Simulation summary

Mo<sub>4</sub>CrB<sub>14</sub> (space group No. 166) by PBE => formation energy from the elements -0.31 eV per atom
Ba3Mn9Sb2As6 (space group I-4m2) by r²SCAN+rVV10 => formation energy from the elements -0.76 eV per atom
MoBr<sub>3</sub> (space group No. 59) by r²SCAN+rVV10 => calculated density 4.91 g/cc, E<sub>coh</sub> 3.35 eV per atom; vs experiment: MoBr3 (phase not stated): density 4.89 g/cm³
CaRu<sub>2</sub>O<sub>6</sub> (space group No. 44) by r²SCAN+rVV10 => calculated density 5.30 g/cc, E<sub>coh</sub> 5.20 eV per atom
NaCaAlF<sub>6</sub> (space group No. 188) by r2SCAN => net magnetic moment μ 0.00 μB per atom
Ce<sub>3</sub>Si<sub>2</sub> (space group No. 127) by r2SCAN (remark: the magnetic order is undecided) => largest atom-resolved magnetic moment 1.14 μB, μ<sub>0M</sub> 0.00 T, modulus of the electron spin polarization P(E<sub>F</sub>) 0.0 %, lowest energy among non-FM spin configurations, referenced to FM -1 meV per magnetic atom
CsMo2Br6Cl (space group I41/amd) by r²SCAN+U+rVV10 => calculated electronic band gap 2.50 eV
Mo2Be10C7 (space group R-3m) by r2SCAN => calculated direct gap E<sub>g</sub>^dir 0.61 eV
CaAl2Si2-type BaMg<sub>2</sub>As<sub>2</sub> (space group No. 164) by r²SCAN+rVV10 => rigidity modulus 37 GPa, Young's modulus E 90 GPa
LiAlSe₂ (space group I4̄2d, no. 122) by DD-RSH-CAM with spin-orbit coupling => calculated smallest vertical gap relative to the band gap E<sub>g</sub>, both from DD-RSH-CAM 0.00 eV
Tl<sub>2</sub>AlF<sub>5</sub> (space group No. 123) by HSE06 => calculated direct gap E<sub>g</sub>^dir 4.24 eV
MnCrF<sub>7</sub> (space group No. 74) by r²SCAN+U => calculated density 3.43 g/cc
elpasolite K<sub>2</sub>NaAlH<sub>6</sub>, gap: HSE06, wavelength: 589, thickness: 500 by r²SCAN with independent particles and HSE06's gap, at long wavelengths => index of refraction n(λ → ∞) at the independent-particle level 1.73, static birefringence Δn (IPA) 0.000
Mn<sub>3</sub>Ti<sub>5</sub>O<sub>12</sub> (space group No. 1) by r²SCAN+U => formation energy from the elements -2.89 eV per atom
Cs5H23 (space group P3), start: HSE06 by G0W0 from HSE06 => minimum direct G0W0 band gap (HSE06 starting point) 5.45 eV, excess of the smallest direct quasiparticle bandgap over the fundamental one in one-shot GW from HSE06 0.00 eV
IrSeBr (space group P63mc) by r2SCAN => calculated density 8.02 g/cc, formation energy with respect to competing phases 30 meV/atom, E<sub>coh</sub> 4.02 eV per atom
TbB3O6 (space group P21) by PBE => volume 8.7 Å³/atom; vs experiment: TbB3O6 (C2/c): volume 9.72 Å³/atom (293 K, diffraction)
LaAl(BO<sub>3</sub>)<sub>2</sub> (space group No. 148) by HSE06 => calculated electronic band gap 7.09 eV
V<sub>2</sub>MoN<sub>3</sub> (space group No. 166) by PBE => rigidity modulus 240 GPa, Young's modulus E 582 GPa
LaAsOSe2 (space group P21/m) by r2SCAN => formation energy from the elements -1.77 eV per atom
elpasolite (K<sub>2</sub>NaAlF<sub>6</sub>) by PBE0 => volume 13.6 Å³/atom; vs experiment: volume 13.36 Å³/atom (diffraction)
ScHfFe<sub>4</sub> (space group No. 216) by PBE => largest atom-resolved magnetic moment 1.86 μB, μ<sub>0M</sub> 0.83 T, modulus of the electron spin polarization P(E<sub>F</sub>) 11 %, lowest energy among non-FM spin configurations, referenced to FM 93 meV per magnetic atom
ScCrO<sub>3</sub> (space group No. 62) by PBE => calculated density 4.77 g/cc, formation energy with respect to competing phases 39 meV/atom, E<sub>coh</sub> 6.24 eV per atom
Au<sub>3</sub>In (space group No. 139) by r2SCAN => rigidity modulus 17 GPa, Young's modulus E 48 GPa